[HSE06] ScGaWO6 (P-31c): calculated band gap = 4.13 eV
[HSE06] antipolar orthorhombic ZrO2: calculated band gap = 5.40 eV; vs expt.: ZrO2 (P21/c): band gap 5.5 eV